formula, space group, system, method, remark, result, experimental value
η-Hf3N2, "R-3m, no. 166", "(0001) biaxial strain, ε = -2%", PBEsol, -, "density of states N(E) averaged over approximately E_F ± 0.2 eV 0.361 states/eV per atom; E_strain 15.84 meV atom⁻¹; average in-plane normal stress (+ tensile, − compressive) -9.554 GPa", -
Zr2HfCN2, "I4/mmm, no. 139", -, RPBE, doubtful: it includes the strain energy of another functional's geometry, formation energy per atom -1.4 eV/atom, -
ZrSSe, "P3m1, no. 156", -, LDA, -, calculated E_g (direct) 1.117 eV, -
NaAlSi, "P4/nmm, no. 129", [001] axis strained uniaxially by +0.75%, PBEsol, -, volume 21 Å^3/atom, unstrained NaAlSi (P4/nmm): volume = 21.03 Å³/atom (diffraction)